Calculated properties

orthorhombic PtSi [Pnma, No. 62] by PET-OMat-S (machine-learned potential) → cell volume per atom 15 Å^3/atom; vs expt.: volume = 14.79 Å³/atom (diffraction)
HfTiS2Se2 [P2/m, No. 10] by PBE+D3(BJ) → cell volume per atom 21 Å^3/atom
AgAu [P4/mmm, No. 123] by PBE+D3(BJ) → cell volume per atom 17 Å^3/atom
YSc3In4Al4N12 [P3m1, No. 156] by SevenNet-0+D3(BJ) (machine-learned potential) → cell volume per atom 11 Å^3/atom
zinc-blende InSb [F-43m, No. 216] by PBEsol → cell volume per atom 35 Å^3/atom; vs expt.: volume = 33.98 Å³/atom (diffraction)
HfZrS4 [I-4m2, No. 119] by MACE-MPA-0 (machine-learned potential) → cell volume per atom 24 Å^3/atom
Pd4Ni2SnGe2 [Pm, No. 6] by MACE-MPA-0 (machine-learned potential) → cell volume per atom 15 Å^3/atom
LaSnPb2 [P4/mmm, No. 123] by rSCAN → cell volume per atom 29 Å^3/atom
NiCu5 [Cmmm] by MACE-MPA-0 (machine-learned potential) → cell volume per atom 12 Å^3/atom
Si8Ge3C5 [I-4m2, No. 119] by MACE-MPA-0 (machine-learned potential) → cell volume per atom 14 Å^3/atom
Te [P3_121, No. 152] by PET-OMat-S (machine-learned potential) → cell volume per atom 35 Å^3/atom; vs expt.: volume = 34.00 Å³/atom (diffraction)
GeTiO3 [R-3] by SevenNet-0 (machine-learned potential) → cell volume per atom 15 Å^3/atom
SnSi2O6 [C2, No. 5] by PBEsol → cell volume per atom 14 Å^3/atom
SnGeSb4Se8 [Cm, No. 8] by PET-OMAD-S+D3(BJ) (machine-learned potential) → cell volume per atom 24 Å^3/atom
ZrTiO4 [P2/c, No. 13] by MACE-MPA-0 (machine-learned potential) → cell volume per atom 13 Å^3/atom
zinc-blende GaN [F-43m, No. 216] by PBEsol → cell volume per atom 11 Å^3/atom; vs expt.: GaN (P63mc): volume = 11.52 Å³/atom (diffraction)
vacancy-ordered double perovskite Cs2PtI6 by PBE → cell volume per atom 46 Å^3/atom; vs expt.: volume = 40.73 Å³/atom (diffraction)
MgSiO3 [Pnma, No. 62] by CHGNet 0.3.0 (machine-learned potential) → cell volume per atom 8 Å^3/atom; vs expt.: volume = 8.13 Å³/atom (diffraction)
CoNi2Cu [Pmm2, No. 25] by PBEsol → cell volume per atom 11 Å^3/atom
RbTi2CP [P4mm, No. 99] by PET-OMat-S (machine-learned potential) → cell volume per atom 24 Å^3/atom
Fe3Cu [Pm-3m, No. 221] by PBEsol → cell volume per atom 11 Å^3/atom
SrCu2Sb2 [P4/nmm, No. 129] by PET-OMat-S (machine-learned potential) → cell volume per atom 23 Å^3/atom
MgZnO2 [P4/mmm, No. 123] by LDA → cell volume per atom 9 Å^3/atom
Nb3Ga2 [P4/mbm, No. 127] by PBE → cell volume per atom 17 Å^3/atom; vs expt.: volume = 16.77 Å³/atom (diffraction)
EuVSe4 [I4_1/amd, No. 141] by SevenNet-0 (machine-learned potential) → cell volume per atom 31 Å^3/atom
Sb4Sn3Ge5 [P2, No. 3] by PET-OMAD-S (machine-learned potential) → cell volume per atom 24 Å^3/atom
alpha-cristobalite SiO2 by PBEsol → cell volume per atom 15 Å^3/atom; vs expt.: volume = 14.36 Å³/atom (301 K, diffraction)
CrSiTe3 [R-3, No. 148] by rev-vdW-DF2 → cell volume per atom 27 Å^3/atom
Li3TlSe3 [Pm-3m, No. 221] by PBEsol → cell volume per atom 24 Å^3/atom
HfO2 [P42/nmc] by PBE → cell volume per atom 11 Å^3/atom; vs expt.: HfO2 (P21/c): volume = 11.53 Å³/atom (diffraction)
tetragonal SrTiO3 [I4/mcm] by PBE → cell volume per atom 12 Å^3/atom; vs expt.: volume = 11.84 Å³/atom (diffraction)
In2GaNAs2 [Imm2, No. 44] by SevenNet-l3i5 (machine-learned potential) → cell volume per atom 22 Å^3/atom